Computed values

DFT (PBEsol) gives PtCa₄ (space group Pm3̄m) a volume of 35.0 Å³ per atom. DFT (r2SCAN) gives Fe₂CaSi₂ (space group I4/mmm) (uniaxially strained by +2% along [100]) a volume of 15.7 Å³ per atom. hybrid DFT (HSE06) predicts that VZrAs (space group I4/mmm) has a volume of 16.4 Å³ per atom. DFT (LDA) gives TiSnPtS6 (space group R3) (at 8 GPa) a volume of 16.8 Å³ per atom. rev-vdW-DF2 predicts that TiHfOS (space group P6₃mc) has a volume of 13.1 Å³ per atom. PET-MAD-S 1.6 (machine-learned potential) predicts that AgLuSSe (space group R3̄m) (-1.5% isotropic strain within the (112̄0) plane) has a volume of 22.3 Å³ per atom. DFT (PBEsol) predicts that Mg₂CdS₃ (space group I4̄m2) has a volume of 23.3 Å³ per atom. DFT (r2SCAN) gives Al₃Ni₂Ta (space group P4/mmm) a volume of 13.3 Å³ per atom. HISS+SOC predicts that Co₃PtRu₂Ta₂ (space group C2/m) has a volume of 13.4 Å³ per atom. DFT (PBEsol) predicts that NbTi3C2N2 (space group I4/mmm) has a volume of 9.9 Å³ per atom. hybrid DFT (HSE06) predicts that Ti₂Mg₂SrO₇ (space group Imm2) (P = 8 GPa) has a volume of 10.5 Å³ per atom. DFT (r2SCAN) gives Fe2AlSi2 (space group P-3m1) a volume of 12.2 Å³ per atom. DFT (r2SCAN) predicts that Ti4MoWC4 (space group Pm) (-0.75% biaxial strain in the (001) plane) has a volume of 11.5 Å³ per atom. rVV10 predicts that AuPS₂ (space group Cm) has a volume of 22.5 Å³ per atom. MACE-MPA-0+D3(BJ) (machine-learned potential) predicts that ordered Cd₀.₅Zn₀.₅Se (space group I4̄2d) has a volume of 25.6 Å³ per atom. DFT (r2SCAN) predicts that cubic hafnium pyrovanadate (space group Pa3̄) has a volume of 17.5 Å³ per atom. Experimentally, HfV2O7 (Pa-3) has a volume of 16.77 Å³/atom (diffraction). DFT (r2SCAN) gives Ru2NiAl3 (space group P-3m1) (+1.5% biaxial strain in the (0001) plane) a volume of 13.0 Å³ per atom. DFT (PBEsol) predicts that antifluorite lithium telluride has a volume of 22.3 Å³ per atom. Measurements on it find a volume of 22.93 Å³/atom (diffraction). DFT (PBEsol) gives Hf₂Mg (space group C2/m) a volume of 22.0 Å³ per atom. hybrid DFT (HSE06) gives Ni₂ZrP₂ (space group I4/mmm) a volume of 12.7 Å³ per atom. DFT (PBEsol) gives Cu2ZnSnSe3Te (space group Cm) (+1.2% biaxial strain in the (001) plane) a volume of 24.1 Å³ per atom. DFT (r2SCAN) gives half-Heusler FeTaSb (+2.4% isotropic strain within the (111) plane) a volume of 17.7 Å³ per atom. MS0 gives Al₂Ag₂STeSe₂ (space group C2) a volume of 25.0 Å³ per atom. PBEsol+D3 gives ZnMgLi₂H₆ (space group R3) (P = 6 GPa) a volume of 7.7 Å³ per atom.